DFT results

Task: estimate the r2SCAN meta-GGA result for LiIn3AlGeSb3 (Cm, No. 8).
Answer: magnetic moment 0.00 μB/atom

Q: What does r2SCAN+U give for Ba4SrFeOs2O12 (C2/m)?
A: The heat of formation is -2.37 eV/atom.

Q: What does r2SCAN+rVV10 give for ordered Mg0.5Hg0.125Zn0.375Te (P-4, No. 81)?
A: The heat of formation is -0.72 eV/atom.

Measurements on PtSn4 (orthorhombic PtSn4, Ccce) find a work function of 4.7 eV (film, (010) face, photoemission secondary electron cut-off).
Q: What does r2SCAN meta-GGA give for the PtSn4(010) surface (Ccce, No. 68)?
A: The E_vac − EF is 4.20 eV.

Task: estimate the r2SCAN meta-GGA result for ordered Cs0.75Li0.25SiAsTe (R3m, No. 160).
Answer: electronic dielectric constant 3.42, wavenumber of the lowest optical phonon at the Γ point 9 cm⁻¹, max. Gamma-point phonon frequency (incl. LO/TO splitting) 443 cm⁻¹ and mean wavenumber of the polar vibrational modes 46 cm⁻¹

Task: estimate the r2SCAN meta-GGA result for the (010) surface of Ca7LaPt2 (C2/m).
Answer: E_vac − EF 2.61 eV

Task: estimate the r2SCAN meta-GGA result for Co4Ge3Sb6Se3 (R-3).
Answer: atomic volume 20.8 Å^3/atom

Task: estimate the r2SCAN meta-GGA result for the (10-14) surface of CaNbN2 (R-3m).
Answer: E_vac − EF 2.13 eV

Q: What does harmonic phonons (r2SCAN+U, with PBEsol+U's Born charges) give for KNiO2 (I-42d, No. 122)?
A: The lowest q = 0 optical phonon wavenumber at the r2SCAN+U level (negative for an unstable mode) is 101 cm⁻¹, the r2SCAN+U wavenumber of the highest optical mode at Γ excluding the non-analytical term is 706 cm⁻¹, the lowest vibrational frequency among modes that double the unit cell (r2SCAN with Hubbard U, negative for an unstable mode) is -46 cm⁻¹, the r2SCAN+U most negative phonon frequency (0 if no imaginary modes) is -46 cm⁻¹ and the phonon ω_max (r2SCAN+U) is 711 cm⁻¹.

Task: estimate the r2SCAN meta-GGA result for the (0001) surface of Be2SiO4 (R-3).
Answer: surface energy σ 1.44 J m⁻²

Q: What does r2SCAN meta-GGA give for ordered ZnTe0.125Se0.875 (F-43m, No. 216)?
A: The atomic volume is 23.4 Å^3/atom.

Q: What does vdW-DF3-opt2 give for Na2Al2GeSb (P4mm)?
A: The magnetic moment is 0.00 μB/atom.

Q: What does r2SCAN meta-GGA give for HfTi3N5 (Cmcm, No. 63)?
A: The shear modulus G is 168 GPa and the elastic modulus is 416 GPa.

Task: estimate the r2SCAN+rVV10 result for the ScMgAl2(111) surface (P4/mmm, No. 123).
Answer: surface energy σ 1.52 J m⁻²

Q: What does r2SCAN+U give for Mo2O3 (Ia-3)?
A: The volumetric mass density is 6.41 g/cc and the decomposition energy (negative if stable) is 86 meV/atom.

Task: estimate the r2SCAN+rVV10 result for Mg2HgTe3 (I-4m2, No. 119).
Answer: volumetric mass density 5.17 g/cc and cohesive energy 2.71 eV/atom